Calculated properties

[DFT (r2SCAN)] hexagonal Ti₂ZrRuN₄ [P6̄m2]: volume = 10.5 Å³ per atom
[DFT (LDA)] tetragonal PbS [I4/mmm]: volume = 25.3 Å³ per atom [measured: PbS (Fm-3m): volume = 25.86 Å³/atom (120 K, diffraction)]
[DFT (LDA)] Bi2Te3-type In₂Te₃ [R3̄m], pressurized to 0.5 GPa: volume = 28.9 Å³ per atom [measured: In2Te3 (F-43m) at ambient pressure: volume = 35.18 Å³/atom (diffraction)]
[r2SCAN+D4] rhombohedral Li₆UO₆ [R3̄m], +3% (0001) biaxial strain: volume = 11.9 Å³ per atom [measured: unstrained Li6UO6 (R-3m): volume = 11.35 Å³/atom (diffraction)]
[PET-OMat-S (machine-learned potential)] NiAu8 [I4/mmm]: volume = 17.2 Å³ per atom
[DFT (r2SCAN)] tetragonal CrCu₃ [I4/mmm] (remark: not the ground state): volume = 12.5 Å³ per atom
[rev-vdW-DF2] orthorhombic MgTeMoO₆ [P2₁2₁2]: volume = 13.2 Å³ per atom [measured: volume = 13.12 Å³/atom (296 K, diffraction)]
[rSCAN] cubic MgZr₃N₄ [Pm3̄m]: volume = 11.6 Å³ per atom
[DFT-PBEsol] monoclinic Rh₈AgAu [P2/m]: volume = 14.1 Å³ per atom
[optB88-vdW] orthorhombic ZnGeO₃ [Cmcm]: volume = 9.8 Å³ per atom
[rVV10] 2H-TaSe2 [P63/mmc], +2.4% uniaxial strain along [1-100]: volume = 23.4 Å³ per atom [measured: unstrained TaSe2 (P63/mmc): volume = 21.58 Å³/atom (diffraction)]
[DFT-PBEsol] monoclinic Cu₄ZnCdGe₂S₂Se₆ [Cm], pressurized to 4.5 GPa: volume = 20.1 Å³ per atom
[r2SCAN+D3(BJ)] monoclinic LiYBr₄ [P2/m]: volume = 29.1 Å³ per atom
[hybrid DFT (HSE06)] trigonal AuAgCl₆ [P312]: volume = 24.9 Å³ per atom
[N12] PtCuAl2 [Cmme]: volume = 13.7 Å³ per atom
[rev-vdW-DF2] trigonal Zr₅Se₈Te₂ [P3m1], -3% (0001) biaxial strain: volume = 24.9 Å³ per atom
[rev-vdW-DF2] GeSiC [P-3m1]: volume = 15.0 Å³ per atom
[PET-OMAD-S (machine-learned potential)] LaSc6InN8 [C2/m]: volume = 12.2 Å³ per atom
[GFN1-xTB (tight binding)] hexagonal Co₃Si [P6₃/mmc], +2% [0001] uniaxial strain: volume = 10.6 Å³ per atom
[DFT-PBEsol] rhombohedral PuO [R3̄m], +2.4% [11̄00] uniaxial strain: volume = 14.2 Å³ per atom
[PET-MAD-S 1.6 (machine-learned potential)] cubic CaLaLiIn [F4̄3m]: volume = 28.8 Å³ per atom
[DFT (r2SCAN)] LiLu2NbO6 [P21/c], +0.8% biaxial strain in the (010) plane: volume = 11.7 Å³ per atom
[mBEEF] tetragonal Sc₄Sb₂PS [P4/mmm]: volume = 22.0 Å³ per atom
[PET-OMat-S (machine-learned potential)] tetragonal Sr₃Mo₂Se₇ [I4/mmm]: volume = 26.7 Å³ per atom